Simulation summary

Cs12TiPb5Sn3S4 (space group P1) by r2SCAN+rVV10 => heat of formation -0.80 eV atom⁻¹
FeAlTiTe4 (space group P3m1) by r²SCAN => max. atomic moment 3.35 μ_B, saturation magnetization 0.00 T, abs((N_↑ − N_↓)/(N_↑ + N_↓)) at EF 0.00 %, energetic preference for ferromagnetism over the lowest-lying alternative ordering -106 meV per magnetic atom
KBaHgSb (space group P4/nmm) by r²SCAN => heat of formation -0.80 eV atom⁻¹
CuNi₂O₄ (space group C2/c) by r2SCAN+U => heat of formation -0.89 eV atom⁻¹
ScCoAsTe (space group P3m1) by r²SCAN => max. atomic moment 1.95 μ_B, saturation magnetization 0.00 T, abs((N_↑ − N_↓)/(N_↑ + N_↓)) at EF 0.00 %, energetic preference for ferromagnetism over the lowest-lying alternative ordering -40 meV per magnetic atom
ScSbF₆ (space group Imm2) by r2SCAN+rVV10 => magnetic moment 0.00 μB/atom
B-Ta₂O₅ (space group C2/c), NSP calculation by r2SCAN+rVV10 => theoretical band gap 3.70 eV [observed: Ta2O5 (phase not stated): band gap 4.2 eV (300 K)]
Th₂IrS (space group I4₁/amd) by r²SCAN => compression modulus 98 GPa
NiCoSe4 (space group P2/m) by r²SCAN => cell volume per atom 18.0 Å^3/atom
Ca₃TeSe₂ (space group Cmcm) by r²SCAN => magnetic moment 0.00 μB/atom
Hf₃BN₅ (space group Pnma) by r2SCAN+rVV10 => cell volume per atom 11.3 Å^3/atom
TiSnO2 (space group P21/m) by r2SCAN+U+rVV10 => heat of formation -2.40 eV atom⁻¹
pyrochlore Mn₂In₂O₇ by HSE06 fit to orders, Monte Carlo => TC from Jij fitted to HSE06 energies of spin configurations 121 K [observed: Curie temperature 121 K (roughly, from the spontaneous magnetisation)]
SrNb₂O₆ (space group Amm2) by r²SCAN => D_calc 4.94 g/cm³, cohesive energy of the solid 6.60 eV atom⁻¹ [observed: SrNb2O6 (monoclinic, P21/c): density 5.11 g/cm³ (298 K)]
GaHfN₂ (space group P6₃/mmc) by r²SCAN => cell volume per atom 15.4 Å^3/atom
In₃Ge₂ (space group P-3m1) by r²SCAN => heat of formation 0.05 eV atom⁻¹
Fe5Pd (space group P4/mmm) by r²SCAN => cell volume per atom 12.5 Å^3/atom
PtInS₄ (space group P2/m) by r2SCAN+rVV10 => D_calc 5.95 g/cm³, decomposition energy ΔEd (compound minus competing phases) 146 meV/atom, cohesive energy of the solid 3.91 eV atom⁻¹
Cu₃SnO₅ (space group P1) by r2SCAN+rVV10 => cell volume per atom 10.7 Å^3/atom
Pd₂AuGaO₅ (space group Pmmm) by r²SCAN => D_calc 8.41 g/cm³, decomposition energy ΔEd (compound minus competing phases) 176 meV/atom, cohesive energy of the solid 3.91 eV atom⁻¹, electronic density of states at the Fermi level N(EF) 0.22 per eV per atom
ThMnAsN (space group P4/nmm) by r²SCAN => D_calc 8.20 g/cm³, cohesive energy of the solid 5.64 eV atom⁻¹
Pa2CrSi2 (space group C2/m) by r²SCAN => D_calc 9.74 g/cm³, decomposition energy ΔEd (compound minus competing phases) -24 meV/atom, cohesive energy of the solid 5.55 eV atom⁻¹, electronic density of states at the Fermi level N(EF) 0.96 per eV per atom
AgV2O5 (space group P21/c) by r2SCAN+U => cell volume per atom 12.4 Å^3/atom
AlSe (space group P6₃/mmc) by r2SCAN+rVV10 => cell volume per atom 25.0 Å^3/atom
Sc₃InSe₆ (space group C222) by r2SCAN+rVV10 => heat of formation -1.62 eV atom⁻¹
2H-WS₂, scheme: MBD-FI, parts: layers by HSE06 without dispersion (on r2SCAN+rVV10's structures) => exfoliation energy (HSE06, no vdW correction) -3.3 meV/Å^2
Sn2SbO6 (space group Cc) by r2SCAN+rVV10 => cell volume per atom 12.3 Å^3/atom
orthorhombic CaSnO₃ by HSE => theoretical direct band gap 4.29 eV, theoretical band gap with SOC 4.19 eV [observed: band gap 4.4 eV (orthorhombic perovskite)]
Mn6Fe (space group R-3) by r²SCAN => compression modulus 86 GPa
Lu₄O₅ (space group I4cm) by r²SCAN (remark: the magnetic order is undecided) => max. atomic moment 0.08 μ_B, saturation magnetization 0.08 T
La₂CuO₄ (space group Cmce) by r2SCAN+U => magnetic moment 0.00 μB/atom
GdNbSiN₄ (space group P2₁/c) by r2SCAN+rVV10 => cell volume per atom 12.0 Å^3/atom